formula, space group, case, theory, volume [Å³ per atom], observed
BiPtSb, R3, under biaxial strain of -1% in the (0001) plane, r2SCAN, 24.1, -
LiAg2Al, P4/mmm, +0.5% biaxial strain in the (001) plane, MACE-MPA-0 (machine-learned potential), 16.1, unstrained LiAg2Al (Fm-3m): volume 15.74 Å³/atom (diffraction)
Sn₅SiGe₆, P31m, under biaxial strain of +1% in the (0001) plane, PBE, 28.9, -
Sc₂PCl, Fmmm, -, LDA, 18.7, -